Computed values

[vdW-DF3-opt2] Y2AsN (P4/mmm) (remark: without LO-TO splitting): highest optical phonon frequency at Γ = 288 cm⁻¹
[r2SCAN meta-GGA] Ga5P4Sb (R3m), external pressure of 1.5 GPa: calculated min. direct gap = 0.257 eV
[r2SCAN meta-GGA] monoclinic Cu2SiS3 (Cc), +1.2% axial strain in the [001] direction (remark: without LO-TO splitting): highest optical phonon frequency at Γ = 551 cm⁻¹
[DFT-LDA] AlB2N3 (Imm2), +2% (010) biaxial strain, out-of-plane dimension fixed: calculated bandgap = 3.11 eV
[HSE06 hybrid DFT] CaSc2B2O7 (R32), external pressure of 2 GPa: calculated min. direct gap = 6.360 eV
[SevenNet-0 (machine-learned potential)] Ge3SSeTe4 (P3m1) (remark: doubtful: it includes the strain energy of another functional's geometry): formation energy per atom = -0.05 eV atom⁻¹
[PET-OMAD-S (machine-learned potential)] Au3AgCu2 (P4/mmm): average volume per atom = 15.0 Å³/atom
[GGA-PBEsol] platinum iridium germanide Pt2IrGe (Fmmm): average volume per atom = 14.7 Å³/atom
[WC] tin silicide SnSi3 (R3m), ε_biax = -0.8% in the (0001) plane (remark: doubtful: the gap is so narrow that the bands may be crossed or inverted): calculated min. direct gap = 0.439 eV
[PET-OMat-S (machine-learned potential)] BaIn3Bi (Fmm2) (remark: doubtful: it relaxed to a cell whose proportions differ from the given one's by over 8%): average volume per atom = 34.5 Å³/atom
[MACE-MPA-0 (machine-learned potential)] Mg5TiAl2 (C222): bulk elastic modulus = 55 GPa
[HSE06 hybrid DFT] Ta-Au-Al compound TaAuAl (P63/mmc): bulk elastic modulus = 183 GPa
[HSE06 hybrid DFT] CsLiZrF6 (P312): calculated bandgap = 9.15 eV
[GGA-PBEsol] Fe-Pt compound FePt3 (I4/mmm): average volume per atom = 14.3 Å³/atom; vs lab value: FePt3 (Pm-3m): volume = 14.42 Å³/atom (diffraction)
[MVS] Tl2PbI2Cl2 (Cm): orientationally averaged effective hole mass (harmonic average) = 1.016 m0
[GW (G0W0@PBEsol)] WC-type TaC (P-6m2): density of electronic states g(E) within roughly 0.2 eV on either side of the Fermi level = 0.827 states/eV per atom, mean carrier speed at the Fermi energy = 3.637 10⁵ m/s
[MACE-MPA-0 (machine-learned potential)] silver palladium phosphide AgPdP (F-43m): average volume per atom = 17.2 Å³/atom
[GGA-PBEsol] cadmium mercury zinc selenide CdHgZn2Se4 (Cm), +1% axial strain in the [100] direction: average volume per atom = 25.3 Å³/atom
[r2SCAN meta-GGA] Cd-Li compound Cd9Li (P4/mmm) (remark: without LO-TO splitting): highest optical phonon frequency at Γ = 297 cm⁻¹
[PET-MAD-S 1.6 (machine-learned potential)] Mg-Ga-Al compound MgGaAl (I4mm): formation energy per atom = -0.01 eV atom⁻¹
[MACE-MPA-0 (machine-learned potential)] Rh-Pt-Zn-Cd compound Rh3Pt6ZnCd2 (C2/m): formation energy per atom = -0.19 eV atom⁻¹
[PBEsol+D3(BJ)] strontium magnesium oxide SrMgO4 (C2): electron effective mass = 1.32 m0
[GGA-PBEsol] silver lutetium bromide Ag3LuBr6 (R3): C33 = 49.97 GPa, C44 = 6.64 GPa, Poisson's ratio (Hill) = 0.416, longitudinal acoustic velocity (polycrystalline average) = 2.858 km/s, shear sound speed (polycrystalline) = 1.085 km/s, θ_D from the mean sound velocity = 122.4 K
[r2SCAN meta-GGA] In5P2As3 (Cm): lowest zone-center optical phonon frequency (negative if imaginary) = 51.49 cm⁻¹
[rigid-ion Morse (force field)] calcium stannate (R3c): average volume per atom = 12.6 Å³/atom; vs lab value: CaSnO3 (Pm-3m): volume = 10.97 Å³/atom (diffraction)
[GGA-PBEsol] Pt-Cd compound PtCd5 (P-62m): bulk elastic modulus = 96 GPa
[GGA-PBEsol] MnSnF6 (Fm-3m) (remark: not the ground state): Voigt–Reuss–Hill shear modulus = 28.34 GPa, aggregate Young's modulus Y (VRH) = 75.87 GPa, C11 = 173.5 GPa, C12 = 30.77 GPa, C44 = 13.53 GPa, largest single-site spin moment (m_max) = 4.304 μB
[HSE06 hybrid DFT] Nb3Co (Fm-3m): calculated bandgap = 0.00 eV
[B3PW91] YAlO3 (R-3c): calculated bandgap = 7.09 eV
[GGA-PBEsol] In4AlGaP2As4 (Cm): average volume per atom = 25.4 Å³/atom
[r2SCAN meta-GGA] BaPbBO3Br (P3): ε_s = 8.7
[M05] MgCd2Se3 (P-3m1): calculated min. direct gap = 2.557 eV